Simulation summary

CuZnGaSe3 in Cm, #8 was studied in HSE, where its 300 K lattice thermal conductivity (LTC) along a from the Peierls–Boltzmann equation using HSE06 equals 6.69 W/(m K), its κ_ph,b (300 K, HSE06 BTE) equals 7.56 W/(m K), its component of the lattice thermal conductivity tensor along c at 300 K (DFT-HSE06, BTE) equals 6.19 W/(m K), its κ-weighted median phonon MFP (HSE06, BTE, 300 K) equals 119.1 nm, its average isotopically pure lattice thermal conductivity at 300 K (BTE, HSE06) equals 6.98 W/(m K) and its proportion of heat-carrying phonon scattering due to 4-phonon interactions at 300 K (Peierls-Boltzmann equation, HSE06 hybrid functional) equals 13.0 %. Within HSE, zinc aluminate spinel in Fd-3m, #227 is found to have a 300 K lattice thermal conductivity (LTC) along a from the Peierls–Boltzmann equation using HSE06 of 29.45 W/(m K), a κ_ph,b (300 K, HSE06 BTE) of 29.45 W/(m K), a component of the lattice thermal conductivity tensor along c at 300 K (DFT-HSE06, BTE) of 29.45 W/(m K), a κ-weighted median phonon MFP (HSE06, BTE, 300 K) of 115.0 nm, an average isotopically pure lattice thermal conductivity at 300 K (BTE, HSE06) of 30.33 W/(m K) and a proportion of heat-carrying phonon scattering due to 4-phonon interactions at 300 K (Peierls-Boltzmann equation, HSE06 hybrid functional) of 2.6 %. In the lab, ZnAl2O4 (Fd-3m) shows a thermal conductivity of 27.3 W/(m K) (ceramic, 97.0% dense, xenon flash). Na2MgSnS4 in I-4, #82 was studied in HSE, where its 300 K lattice thermal conductivity (LTC) along a from the Peierls–Boltzmann equation using HSE06 equals 2.56 W/(m K), its κ_ph,b (300 K, HSE06 BTE) equals 2.56 W/(m K), its component of the lattice thermal conductivity tensor along c at 300 K (DFT-HSE06, BTE) equals 2.23 W/(m K), its κ-weighted median phonon MFP (HSE06, BTE, 300 K) equals 25.6 nm, its average isotopically pure lattice thermal conductivity at 300 K (BTE, HSE06) equals 2.46 W/(m K) and its proportion of heat-carrying phonon scattering due to 4-phonon interactions at 300 K (Peierls-Boltzmann equation, HSE06 hybrid functional) equals 14.1 %. K2NaAlP2 in Ibam was studied in HSE, where its 300 K lattice thermal conductivity (LTC) along a from the Peierls–Boltzmann equation using HSE06 equals 2.35 W/(m K), its κ_ph,b (300 K, HSE06 BTE) equals 1.58 W/(m K), its component of the lattice thermal conductivity tensor along c at 300 K (DFT-HSE06, BTE) equals 3.52 W/(m K), its κ-weighted median phonon MFP (HSE06, BTE, 300 K) equals 20.5 nm, its average isotopically pure lattice thermal conductivity at 300 K (BTE, HSE06) equals 2.49 W/(m K) and its proportion of heat-carrying phonon scattering due to 4-phonon interactions at 300 K (Peierls-Boltzmann equation, HSE06 hybrid functional) equals 8.9 %. Within HSE, NaCa3RuO6 in R-3c, #167 (remark: without scattering by spins) is found to have a 300 K lattice thermal conductivity (LTC) along a from the Peierls–Boltzmann equation using HSE06 of 4.00 W/(m K), a κ_ph,b (300 K, HSE06 BTE) of 4.00 W/(m K), a component of the lattice thermal conductivity tensor along c at 300 K (DFT-HSE06, BTE) of 4.99 W/(m K), an average isotopically pure lattice thermal conductivity at 300 K (BTE, HSE06) of 4.35 W/(m K) and a phonon thermal conductivity in the direction of highest conductivity at 300 K from HSE06 Boltzmann transport calculations of 4.99 W/(m K). Within HSE, BaY2O4 in Pnma is found to have a 300 K lattice thermal conductivity (LTC) along a from the Peierls–Boltzmann equation using HSE06 of 3.67 W/(m K), a κ_ph,b (300 K, HSE06 BTE) of 8.14 W/(m K), a component of the lattice thermal conductivity tensor along c at 300 K (DFT-HSE06, BTE) of 3.10 W/(m K), a κ-weighted median phonon MFP (HSE06, BTE, 300 K) of 26.8 nm, an average isotopically pure lattice thermal conductivity at 300 K (BTE, HSE06) of 4.99 W/(m K) and a proportion of heat-carrying phonon scattering due to 4-phonon interactions at 300 K (Peierls-Boltzmann equation, HSE06 hybrid functional) of 5.4 %. Measurements on it find a thermal conductivity of 3.9 W/(m K) (polycrystal, 88% dense, 298 K, laser flash with Neumann-Kopp heat capacity) and a thermal conductivity of 3.1 W/(m K) (orthorhombic, 298 K). Within HSE, C2A in Ima2, #46 is found to have a 300 K lattice thermal conductivity (LTC) along a from the Peierls–Boltzmann equation using HSE06 of 4.26 W/(m K), a κ_ph,b (300 K, HSE06 BTE) of 4.89 W/(m K), a component of the lattice thermal conductivity tensor along c at 300 K (DFT-HSE06, BTE) of 5.62 W/(m K), a κ-weighted median phonon MFP (HSE06, BTE, 300 K) of 27.4 nm, an average isotopically pure lattice thermal conductivity at 300 K (BTE, HSE06) of 4.93 W/(m K) and a proportion of heat-carrying phonon scattering due to 4-phonon interactions at 300 K (Peierls-Boltzmann equation, HSE06 hybrid functional) of 14.6 %. Y4CuS3 in Cmmm, #65 was studied in HSE (remark: without scattering by electrons; metallic, and in good metals electrons carry most of the heat; the lattice part leaves out scattering by electrons, so may be too high), where its 300 K lattice thermal conductivity (LTC) along a from the Peierls–Boltzmann equation using HSE06 equals 13.13 W/(m K), its κ_ph,b (300 K, HSE06 BTE) equals 13.06 W/(m K), its component of the lattice thermal conductivity tensor along c at 300 K (DFT-HSE06, BTE) equals 13.65 W/(m K), its average isotopically pure lattice thermal conductivity at 300 K (BTE, HSE06) equals 13.37 W/(m K) and its phonon thermal conductivity in the direction of highest conductivity at 300 K from HSE06 Boltzmann transport calculations equals 13.65 W/(m K). Mg2CdZnO4 in I-42m, #121 was studied in HSE, where its 300 K lattice thermal conductivity (LTC) along a from the Peierls–Boltzmann equation using HSE06 equals 27.99 W/(m K), its κ_ph,b (300 K, HSE06 BTE) equals 27.99 W/(m K), its component of the lattice thermal conductivity tensor along c at 300 K (DFT-HSE06, BTE) equals 16.63 W/(m K), its κ-weighted median phonon MFP (HSE06, BTE, 300 K) equals 87.9 nm, its average isotopically pure lattice thermal conductivity at 300 K (BTE, HSE06) equals 25.63 W/(m K) and its proportion of heat-carrying phonon scattering due to 4-phonon interactions at 300 K (Peierls-Boltzmann equation, HSE06 hybrid functional) equals 6.0 %. Within HSE, matlockite-type strontium bromide fluoride in P4/nmm, #129 is found to have a 300 K lattice thermal conductivity (LTC) along a from the Peierls–Boltzmann equation using HSE06 of 2.55 W/(m K), a κ_ph,b (300 K, HSE06 BTE) of 2.55 W/(m K), a component of the lattice thermal conductivity tensor along c at 300 K (DFT-HSE06, BTE) of 1.25 W/(m K), a κ-weighted median phonon MFP (HSE06, BTE, 300 K) of 5.7 nm, an average isotopically pure lattice thermal conductivity at 300 K (BTE, HSE06) of 2.13 W/(m K) and a proportion of heat-carrying phonon scattering due to 4-phonon interactions at 300 K (Peierls-Boltzmann equation, HSE06 hybrid functional) of 13.7 %. epsilon-lutetium(III) sulfide was studied in HSE, where its 300 K lattice thermal conductivity (LTC) along a from the Peierls–Boltzmann equation using HSE06 equals 5.84 W/(m K), its κ_ph,b (300 K, HSE06 BTE) equals 5.84 W/(m K), its component of the lattice thermal conductivity tensor along c at 300 K (DFT-HSE06, BTE) equals 7.31 W/(m K), its κ-weighted median phonon MFP (HSE06, BTE, 300 K) equals 117.1 nm, its average isotopically pure lattice thermal conductivity at 300 K (BTE, HSE06) equals 6.34 W/(m K) and its proportion of heat-carrying phonon scattering due to 4-phonon interactions at 300 K (Peierls-Boltzmann equation, HSE06 hybrid functional) equals 6.2 %. alpha-vanadium oxysulfate in P4/n, #85 was studied in HSE06+D3 (remark: without scattering by spins), where its 300 K lattice thermal conductivity (LTC) along a from the Peierls–Boltzmann equation using HSE06 equals 15.11 W/(m K), its κ_ph,b (300 K, HSE06 BTE) equals 15.11 W/(m K), its component of the lattice thermal conductivity tensor along c at 300 K (DFT-HSE06, BTE) equals 4.29 W/(m K), its phonon thermal conductivity in the direction of highest conductivity at 300 K from HSE06 Boltzmann transport calculations equals 15.11 W/(m K) and its average isotopically pure lattice thermal conductivity at 300 K (BTE, HSE06) equals 11.54 W/(m K). Within HSE, PbGd2Se4 in P2/m, #10 (remark: without scattering by spins) is found to have a 300 K lattice thermal conductivity (LTC) along a from the Peierls–Boltzmann equation using HSE06 of 1.06 W/(m K), a κ_ph,b (300 K, HSE06 BTE) of 1.36 W/(m K), a component of the lattice thermal conductivity tensor along c at 300 K (DFT-HSE06, BTE) of 0.91 W/(m K), an average isotopically pure lattice thermal conductivity at 300 K (BTE, HSE06) of 1.09 W/(m K) and a phonon thermal conductivity in the direction of highest conductivity at 300 K from HSE06 Boltzmann transport calculations of 1.36 W/(m K). Within HSE, Al6C3N2 in R-3m is found to have a 300 K lattice thermal conductivity (LTC) along a from the Peierls–Boltzmann equation using HSE06 of 46.49 W/(m K), a κ_ph,b (300 K, HSE06 BTE) of 46.49 W/(m K), a component of the lattice thermal conductivity tensor along c at 300 K (DFT-HSE06, BTE) of 29.69 W/(m K), a κ-weighted median phonon MFP (HSE06, BTE, 300 K) of 51.0 nm, an average isotopically pure lattice thermal conductivity at 300 K (BTE, HSE06) of 40.95 W/(m K) and a proportion of heat-carrying phonon scattering due to 4-phonon interactions at 300 K (Peierls-Boltzmann equation, HSE06 hybrid functional) of 3.2 %. LaPr3Al4O12 in R32, #155 was studied in HSE, where its 300 K lattice thermal conductivity (LTC) along a from the Peierls–Boltzmann equation using HSE06 equals 6.29 W/(m K), its κ_ph,b (300 K, HSE06 BTE) equals 6.29 W/(m K), its component of the lattice thermal conductivity tensor along c at 300 K (DFT-HSE06, BTE) equals 8.82 W/(m K), its κ-weighted median phonon MFP (HSE06, BTE, 300 K) equals 3.6 nm, its average isotopically pure lattice thermal conductivity at 300 K (BTE, HSE06) equals 7.14 W/(m K) and its proportion of heat-carrying phonon scattering due to 4-phonon interactions at 300 K (Peierls-Boltzmann equation, HSE06 hybrid functional) equals 10.2 %. ullmannite-type IrSbSe was studied in HSE, where its 300 K lattice thermal conductivity (LTC) along a from the Peierls–Boltzmann equation using HSE06 equals 21.21 W/(m K), its κ_ph,b (300 K, HSE06 BTE) equals 21.21 W/(m K), its component of the lattice thermal conductivity tensor along c at 300 K (DFT-HSE06, BTE) equals 21.21 W/(m K), its κ-weighted median phonon MFP (HSE06, BTE, 300 K) equals 169.4 nm, its average isotopically pure lattice thermal conductivity at 300 K (BTE, HSE06) equals 21.69 W/(m K) and its proportion of heat-carrying phonon scattering due to 4-phonon interactions at 300 K (Peierls-Boltzmann equation, HSE06 hybrid functional) equals 1.7 %. Within HSE, rhombohedral perovskite BiAlO3 is found to have a 300 K lattice thermal conductivity (LTC) along a from the Peierls–Boltzmann equation using HSE06 of 4.31 W/(m K), a κ_ph,b (300 K, HSE06 BTE) of 4.31 W/(m K), a component of the lattice thermal conductivity tensor along c at 300 K (DFT-HSE06, BTE) of 4.45 W/(m K), a κ-weighted median phonon MFP (HSE06, BTE, 300 K) of 27.4 nm, an average isotopically pure lattice thermal conductivity at 300 K (BTE, HSE06) of 4.36 W/(m K) and a proportion of heat-carrying phonon scattering due to 4-phonon interactions at 300 K (Peierls-Boltzmann equation, HSE06 hybrid functional) of 19.0 %.